Computed values

PBEsol gives C_N (site 3 of 3) in YSc₄N₅ [R3̄m] (C doping level: 20%) a calculated gap between filled and empty levels of 0.000 eV.

PBE+D3(BJ) predicts that a neutral Mo-on-W antisite in WMoS2Se2 [P3m1] (24-atom cell, from the pure elements) has a defect formation energy of -0.30 eV.

LDA predicts that YTeF(100) [P4/nmm] (thickness t = 12.2 Å) (remark: doubtful: it includes the strain energy of another functional's geometry) has a surface energy of 0.99 J/m2.

r²SCAN predicts that GaAl₃N₃P(112̄0) [P3m1] (thickness t = 5.0 Å) has an electron affinity of 3.85 eV.

HSE06@PBE gives orthorhombic barium iodide(001) (thickness t = 10.8 Å) an ionization energy of 7.28 eV.

In experiments on bulk CdSnO3 (Pnma), the band gap is 3.0 eV (powder). HSE06@PBE gives the (100) surface of CdSnO3 [C2/m] (5.8 Å film) a calculated smallest direct gap of 2.289 eV.

PBE predicts that nickel(001) [Fm3̄m] (thickness t = 5.2 Å) has a net moment of 0.72 μB/atom.

r²SCAN predicts that Hf3Zr3Pd2Si8 [Pm] has a lattice constant a of 6.738 Å, a lattice constant b of 3.786 Å, a lattice constant c of 10.40 Å and a β of the conventional cell of 93.89 °.

WC gives ruthenium aluminide [R3̄m] a density of states within about 0.4 eV of the Fermi level of 0.729 states/eV per atom.

r2SCAN+rVV10 gives the (112̄0) facet of breithauptite (nickel antimonide) (thickness t = 7.8 Å) a work function of 4.85 eV.

r²SCAN predicts that AuCoAs₂(112̄0) [P3̄m1] (thickness t = 3.8 Å) (remark: doubtful: it includes the strain energy of another functional's geometry) has a surface energy of 0.46 J/m2.

revPBE gives GaBNP [P3m1] a volume of 12.4 Å³/atom.

r²SCAN predicts that C40 tantalum digermanide has an energy of formation of -0.20 eV/atom.

r²SCAN gives LuScGe₂O₇ [C2] a mean electron mass of 0.46 m_e.

revPBE gives Pt_Ag (site 2 of 2) in 4H-silver [P6₃/mmc] (Pt doping level: 25%) a density of states within about 0.4 eV of the Fermi level of 0.361 states/eV per atom.

MACE-MPA-0 (machine-learned potential) predicts that TiTa₂Si₆(001) [C222] (thickness t = 6.6 Å) has a surface energy of 1.98 J/m2.

In experiments on bulk CuCl (F-43m), the band gap is 3.4 eV (direct). LDA predicts that zinc-blende copper(I) chloride(110) [F4̄3m] (thickness t = 7.5 Å) has a calculated band gap of 1.49 eV.

revPBE gives the (001) surface of Ni2Cu3 [Immm] (18.6 Å film) (remark: doubtful: it includes the strain energy of another functional's geometry) a surface energy of 1.45 J/m2.

When Ag5PS4Cl2 (Amm2) is measured, the volume is 21.53 Å³/atom (diffraction). r²SCAN gives Ag₅PS₄Cl₂ [Amm2] a volume of 21.5 Å³/atom.

PBE+rVV10L gives neutral Cu_Y in YPtCu₄ [F4̄3m] (24-atom supercell, elemental reference states) (remark: doubtful: it includes the strain energy of another functional's geometry) a defect formation energy of 2.15 eV.

r²SCAN predicts that the (111) surface of Cs2ZrI6 [Fm-3m] (6.7 Å film) has an ionization energy of 6.00 eV.

In experiments on LiNbO3 (R3c), the volume is 10.61 Å³/atom (293 K, diffraction). LDA predicts that ferroelectric lithium niobate has a volume of 10.2 Å³/atom.

MACE-MPA-0 (machine-learned potential) gives neutral Hᵢ in cubic strontium chloride (supercell of 24 atoms, under strontium-rich conditions) a defect formation energy of 2.31 eV.

PBEsol gives a neutral Zn vacancy in PbZnO2 [P4/nmm] (32-atom cell) (remark: doubtful: the moment doesn't fit the electron count, so bands are partly filled on this k-mesh) a net spin moment of the cell of 0.935 μB and a largest spin moment on one atom of 0.101 μB.